Calculated properties

crystal & symmetry & system & functional & remark & V/N [Å3/atom] & lab value \\
\hline
tetragonal intermetallic Rh$_2$Cu$_3$ & I4/mmm, No. 139 & pressurized to 16 GPa & GGA-PBEsol & - & 12 & - \\
tetragonal calcium tantalum oxide (CaTa$_2$O$_6$) & P4/mmm, No. 123 & - & GAM & - & 14 & CaTa2O6 (Pnma): volume = 12.41 Å³/atom (diffraction) \\
tetragonal intermetallic Ag$_5$Cu$_4$ & I4/mmm, No. 139 & - & HSE06 & - & 15 & - \\
NaFe2IO6 & R3 & - & r²SCAN+rVV10 & - & 12 & - \\
hexagonal barium palladium oxide (BaPdO$_3$) & P6$_3$22, No. 182 & - & r²SCAN & - & 17 & - \\
monoclinic FePTe & P2$_1$/c, No. 14 & - & r²SCAN & - & 17 & - \\
orthorhombic intermetallic V$_6$Cr$_3$Mo & Amm2, No. 38 & - & r²SCAN & - & 13 & - \\
tetragonal intermetallic LaTiPd$_2$ & P4/mmm, No. 123 & - & GGA-PBEsol & - & 19 & - \\
tetragonal AlYSbAsO$_8$ & I$\bar{4}$m2, No. 119 & - & r²SCAN+D3(BJ)-ATM+SOC & - & 12 & - \\
In2BSb3 & P3m1 & - & GGA-PBEsol & - & 29 & - \\
hexagonal cesium silver gold telluride (Cs$_2$AgAuTe$_2$) & P$\bar{6}$m2, No. 187 & - & LAK & - & 39 & - \\
trigonal copper cadmium zinc oxide (Cu$_3$CdZn$_2$O$_6$) & P3m1, No. 156 & - & r²SCAN & - & 12 & - \\
cubic ordered Mg$_{0.25}$Cd$_{0.75}$O & P$\bar{4}$3m, No. 215 & +1.5% strain applied along the [110] axis & LDA & - & 15 & - \\
trigonal lithium strontium copper fluoride (LiSrCuF$_6$) & P312, No. 149 & - & SevenNet-0 (machine-learned potential) & - & 14 & - \\
Sc3GeSe2 & Immm & - & MACE-MPA-0 (machine-learned potential) & - & 21 & - \\
HfZr2SiC4 & P3m1 & - & LDA & - & 14 & - \\
cubic intermetallic TaNi$_3$ & Pm$\bar{3}$m, No. 221 & - & rev-vdW-DF2 & - & 12 & TaNi3 (Pmmn): volume = 12.22 Å³/atom (diffraction) \\
Pb2Se3S & Fmm2 & - & PET-MAD-S 1.6 (machine-learned potential) & - & 27 & - \\
monoclinic ZnMg$_2$C$_3$N$_6$ & C2/m, No. 12 & pressurized to 16 GPa & r²SCAN & - & 9 & - \\
In4N3As & P3m1 & - & r²SCAN & - & 18 & - \\
rhombohedral In$_7$P$_4$Sb$_3$ & R3m, No. 160 & - & r²SCAN & - & 30 & - \\
trigonal indium aluminum nitride (InAl$_2$N$_3$) & P3m1, No. 156 & -2% strain applied along the [0001] axis & r²SCAN & - & 12 & - \\
monoclinic KCsC$_8$N$_6$ & Cm, No. 8 & - & GGA-PBEsol & doubtful: two programs disagree under PBEsol & 21 & - \\
cubic intermetallic Ag$_7$In & Fm$\bar{3}$m, No. 225 & - & PET-MAD-S 1.6 (machine-learned potential) & - & 18 & - \\
orthorhombic CuLi$_4$PBrCl & Imm2, No. 44 & - & r²SCAN+D3(BJ) & - & 20 & - \\
YTlSe2 & P63/mmc & +2% biaxial strain in the (0001) plane & PET-OMat-S (machine-learned potential) & - & 30 & - \\
TaSi4C4Sn & P3m1 & - & r²SCAN-L & - & 13 & - \\
orthorhombic ordered ZnS$_{0.75}$Te$_{0.25}$ & Amm2, No. 38 & - & Stillinger-Weber (force field) & - & 22 & - \\
rhombohedral zinc hafnium nitride (ZnHfN$_2$) & R$\bar{3}$m, No. 166 & - & r²SCAN & - & 11 & - \\
cubic intermetallic NbCo$_2$Cu & Fm$\bar{3}$m, No. 225 & - & HSE06 & - & 12 & - \\
Ta4W & R-3m & -4.5% uniaxial strain along [11-20] & rev-vdW-DF2 & - & 17 & - \\
trigonal Ga$_3$NAs$_2$ & P3m1, No. 156 & ε$_{biax}$ = +1.2% in the (10$\bar{1}$0) plane & MACE-MPA-0 (machine-learned potential) & - & 20 & - \\